According to PET-OMat-S+D3(BJ) (machine-learned potential), monoclinic Br4 I2 K2 Th1 (space group C2/m, monoclinic) has a ΔHf of -1.90 eV atom⁻¹. According to optPBE-vdW, orthorhombic As1 Au1 Sr1 (space group Cmcm, orthorhombic) has a volume per atom of 25.6 Å3/atom. At the MS-PBEl level, cubic lithium nitride (Li₃N) (space group Pm3̄m, cubic) (ε = +3% along [001], all other strain components zero) shows a strain energy of 3.007 meV/atom and a σ_uniaxial (tensile > 0) of 2.971 GPa. According to GGA-PBEsol, RbKH2 (space group R3m) has a hole effective mass mh* harmonically averaged over directions of 0.984 m_e, a Hill shear modulus of 8.90 GPa, an isotropic Young's modulus in the Voigt–Reuss–Hill (VRH) scheme of 21.83 GPa, an elastic modulus C11 of 25.63 GPa and an elastic modulus C12 of 8.83 GPa. At the LDA level, tetragonal Ga2 Mg1 Nb1 (space group P4/mmm, tetragonal) shows a volume per atom of 15.8 Å3/atom. At the WC level, monoclinic In1 N5 Sc2 Y2 (space group C2/m, monoclinic) shows a calculated energy band gap of 0.71 eV. According to HSE06, orthorhombic Pd5 Pt1 Ta4 (space group Cmmm, orthorhombic) has a volume per atom of 15.8 Å3/atom. At the HISS level, orthorhombic Al3 Pt1 Ti1 W1 (space group Amm2, orthorhombic) ([010] axis strained uniaxially by -3%) shows a density of states within about 0.2 eV of the Fermi energy of 0.190 states/eV per atom, a strain energy of 6.620 meV/atom and a σ_uniaxial (tensile > 0) of -4.987 GPa. At the HSE06 level, trigonal Ir2 Ni1 (space group P3̄m1, trigonal) shows a magnetic moment per atom of 0.35 Bohr magnetons per atom. At the r²SCAN+rVV10 level, MgHg2Se2Te (space group Imm2) shows a volume per atom of 30.0 Å3/atom. According to PET-MAD-S 1.6 (machine-learned potential), rhombohedral potassium azide (KN₃) (space group R3̄m, rhombohedral) has an incompressibility of 18 GPa. When KN3 (I4/mcm) is measured, the bulk modulus is 18.6 GPa (powder, X-ray equation of state). According to LDA, monoclinic ordered Cd₀.₅Hg₀.₅S (space group C2, monoclinic) has a calculated energy band gap of 0.65 eV. At the SevenNet-0 (machine-learned potential) level, cubic Ir1 Nb1 Ta1 Ti1 (space group F4̄3m, cubic) (remark: without LO-TO splitting) shows a maximum zone-center phonon frequency (no LO-TO splitting) of 168 cm⁻¹. According to HSE06, HfCrSi2C4 (space group P3m1) (on the lattice of HfTaSi2C4) has a magnetic moment per atom of 0.25 Bohr magnetons per atom. At the GGA-PBEsol level, tetragonal Al1 Mg4 Pd1 (space group I422, tetragonal) shows a lowest zone-center optical phonon frequency (negative if imaginary) of 114.8 cm⁻¹, an ab-plane electron-phonon resistivity at 300 K of 7.647 micro-ohm cm, a phonon-limited resistivity along the c axis at 300 K of 7.687 micro-ohm cm, an electron-phonon interaction constant lambda of 0.235 and an electron mean free path at 300 K of 18.34 nm. According to HSE06, tetragonal BaO2 (space group I4/mmm) (+1.5% uniaxial strain along [001], other dimensions held) has a calculated energy band gap of 3.79 eV. At the r²SCAN level, CoSn2 (space group I4/mcm) (-1.2% uniaxial strain along [100]) (remark: without LO-TO splitting) shows a maximum zone-center phonon frequency (no LO-TO splitting) of 228 cm⁻¹. According to r²SCAN, triclinic ordered Zn₀.₅Hg₀.₅C₂N₂Se₁.₅S₀.₅ (space group P1, triclinic) has a me* of 1.58 m_e. At the EAM (force field) level, monoclinic Co1 Ni3 Pd2 (space group P2/m, monoclinic) shows a Hill shear modulus of 46.06 GPa, an isotropic Young's modulus in the Voigt–Reuss–Hill (VRH) scheme of 125.8 GPa, a Voigt-Reuss-Hill Poisson ratio ν_VRH of 0.366, a longitudinal wave velocity of the polycrystalline aggregate of 4.678 km s⁻¹, a transverse wave speed cT in a polycrystalline solid of 2.153 km s⁻¹ and a θD from the mean sound velocity of 311.4 K. At the HSE06 level, orthorhombic ordered CsAuSe₀.₅Te₀.₂₅S₀.₂₅ (space group Imm2, orthorhombic) shows a calculated Eg^dir of 2.795 eV. According to PET-OMAD-S (machine-learned potential), monoclinic Ag3 Bi1 Te4 (space group C2/m, monoclinic) has a lowest zone-center optical phonon frequency (negative if imaginary) of 19.03 cm⁻¹. According to GGA-PBEsol, TaAg2Ga3 (space group P4mm) (on the lattice of TaAg2Al3) has a calculated energy band gap of 0.00 eV. At the PET-MAD-S 1.6 (machine-learned potential) level, BeCdO2 (space group I-42d) (at 4.5 GPa) shows an average lattice thermal conductivity at 300 K of 8.145 W/m-K, a lattice thermal conductivity perpendicular to the c axis at 300 K of 8.874 W/m-K, a c-axis phonon thermal conductivity κph at T = 300 K of 6.685 W/m-K and an average κL at 300 K (isotopically pure) of 8.306 W/m-K. At the MS-B86bl level, tetragonal Ir1 Pr1 Si1 (space group P4/nmm, tetragonal) (remark: 4f moments left out) shows a magnetic moment per atom of 0.04 Bohr magnetons per atom.